Calculated properties

We ran r²SCAN on Ti₂ZrN₃ (P3̄m1) and found that its electronic density of states near the Fermi level (within about 0.2 eV) is 0.362 states/eV per atom.
We ran vdW-DF-cx on a Si₃CSn₂(010) slab (Imm2) (17.7 Å thick layer) (remark: doubtful: it includes the strain energy of another functional's geometry) and found that its surface energy σ is 1.2 J/m^2.
We ran Tersoff (force field) on SiGe₇ (P4̄3m) and found that its incompressibility is 78 GPa.
When the (010) surface of Zn2SiO4 (Pbam) (14.1 Å film) is calculated with GGA-PBE (remark: doubtful: it includes the strain energy of another functional's geometry), the surface energy σ is 1.0 J/m^2.
When PbSi₅ (P3m1) is calculated with SCAN, the electronic density of states near the Fermi level (within about 0.4 eV) is 0.107 states/eV per atom.
We ran GGA-PBEsol on a B20-type RhGe(001) slab (7.3 Å thick layer) and found that its electronic density of states near the Fermi level (within about 0.2 eV) is 0.630 states/eV per atom.
When Li on the Zn site in AlGaZnO₄ (Imma) (on 1 of 4 sublattice sites) is calculated with AM05 (remark: doubtful: it includes the strain energy of another functional's geometry), the substitution energy is 1.2 eV.
When a neutral Ge vacancy in a sheet of GeIn₂Te₄ (28-atom supercell, referenced to the pure elements) is calculated with r²SCAN, the formation energy E_f is 0.7 eV.
When Mn on the Fe site in FeLaSi (P4/nmm) (on 1 of 8 sublattice sites) is calculated with GGA-PBEsol, the electronic density of states near the Fermi level (within about 0.4 eV) is 0.879 states/eV per atom, the spin polarization around the Fermi energy is -12.25 %, the total spin moment m_s of the cell is 2.096 Bohr magnetons and the maximum atom-resolved spin moment is 1.518 Bohr magnetons.
When an orthorhombic Cu₂GeSe₃(010) slab (Imm2) (5.9 Å thick layer) is calculated with PET-OMat-S (machine-learned potential), the surface energy σ is 0.3 J/m^2.
When Te on the S site in a sheet of GeS (on 1 of 16 sublattice sites) is calculated with LDA, the ionization potential (IP) is 4.7 eV.
When Pb on the Li site in VLiO₃ (R3̄) (dopant: Pb, 12.5%) is calculated with GGA-PBE, the total spin moment m_s of the cell is 1 Bohr magnetons and the maximum atom-resolved spin moment is 0.675 Bohr magnetons.
When TiPtSi2 (Pmc21) is calculated with PET-OMat-S (machine-learned potential), the wavenumber of the lowest-lying optical phonon at the Brillouin zone centre (negative if imaginary) is 77.69 cm⁻¹.
We ran WC on rock-salt NbC and found that its electronic density of states near the Fermi level (within about 0.2 eV) is 0.370 states/eV per atom and its mean carrier speed at the Fermi energy is 8.056 10⁵ m/s.
We ran LDA on the (010) surface of Co4SiGe (P21/m) (7.4 Å film) and found that its calculated electronic band gap is 0.0 eV.
When a free-standing 2D crystal of ZrSSe (P3̄m1) (thickness 1 layer) is calculated with PBE0@PBE, the calculated minimum direct energy gap is 3.041 eV.
When a free-standing 2D crystal of InTe (P6₃/mmc) (3-layer-thick film) is calculated with PBE+D3(BJ), the calculated electronic band gap is 0.7 eV. When InTe (P63/mmc) is measured, the band gap is 2.1 eV (film, 1 layer, scanning tunnelling spectroscopy).
We ran r²SCAN+D3(BJ) on a neutral Bi antisite on the Se site (next to 3 Bi and 3 Sb) in BiSb₃Se₃Te₃ (Cm) (cell size N_atoms = 30) and found that its average outward displacement of the defect's nearest neighbors is 0.064 Å and its greatest distance moved by any host atom is 0.144 Å.
We ran PBE0@PBE on a free-standing 2D crystal of BiSbSTe₂ (R3m) (2-layer-thick film) and found that its calculated minimum direct energy gap is 1.317 eV.
When V substituting for Hg (next to 4 Te) in Hg3STe2 (P3m1) (1 in 12) is calculated with r²SCAN, the substitution energy is -0.2 eV.
When a Ge₂BiSbTe₅(010) slab (Cm) (9.1 Å thick layer) is calculated with LDA (remark: doubtful: it includes the strain energy of another functional's geometry), the surface energy σ is 0.3 J/m^2.
When a Sc₄YN₅(010) slab (Immm) (9.2 Å thick layer) is calculated with revTPSS (remark: doubtful: it includes the strain energy of another functional's geometry), the surface energy σ is 1.3 J/m^2.
We ran GGA-PBEsol on Al₂Ga₃P₄As (Cm) and found that its directional harmonic mean hole mass ⟨1/m_h*⟩⁻¹ is 0.261 m_e, its G_VRH is 48.02 GPa, its polycrystalline Young's modulus (Hill) is 120.7 GPa, its Voigt-Reuss-Hill Poisson ratio ν_VRH is 0.257 and its hardness (Vickers, empirical estimate) is 7.251 GPa.
We ran PET-OMAD-S+D3(BJ) (machine-learned potential) on Zr₂Hf₂S₅Se₃ (Cm) (remark: without LO-TO splitting) and found that its highest optical phonon frequency at Γ is 327 cm⁻¹.
When a MoW₂N₃(101̄0) slab (P6̄2m) (8.6 Å thick layer) is calculated with GGA-PBE, the work function φ is 4.6 eV.
When H₁₆AsP₃F₄ (Cm) is calculated with PBE+D3(BJ), the ΔE_mix vs. P63mc H₄PF and P63mc H₄AsF is 0.199 meV per atom.
When Br on the Te site (next to 3 V) in VWS₂Te₂ (P3m1) (on 1 of 8 sublattice sites) is calculated with PBE+D3(BJ), the total spin moment m_s of the cell is 1.673 Bohr magnetons and the maximum atom-resolved spin moment is 0.373 Bohr magnetons.
When SnWTeSe₃ (C2/m) is calculated with optB88-vdW (remark: doubtful: the cell and its end members may not have kept one structure), the ΔE_mix vs. Imma WSnTe₄ and Imma WSnSe₄ is -8.354 meV per atom.
When substitutional P in C (Fmmm) (on 1 of 48 sublattice sites) is calculated with r²SCAN+rVV10, the length of lattice vector a is 2.479 Å, the b is 4.294 Å and the average bond length at the dopant site (3 nearest neighbors) is 1.624 Å.
When monoclinic TaLaO₄ is calculated with GGA-PBE, the length of lattice vector a is 7.764 Å, the b is 5.590 Å and the c lattice constant is 7.862 Å. Experiment gives it a = 7.63, b = 5.579, c = 7.822 Å (monoclinic P21/c, ceramic, 303 K, powder diffraction, on the paper's own axes).
We ran GGA-PBEsol on Ti on the Ta site in WTaN₂ (Pmm2) (on 1 of 8 sublattice sites) and found that its substitution energy is -1.9 eV.
When La on the Y site (10-fold site) in Ir₃Y₅ (P4/ncc) (on 1 of 20 sublattice sites) is calculated with r²SCAN, the electronic density of states near the Fermi level (within about 0.4 eV) is 0.634 states/eV per atom.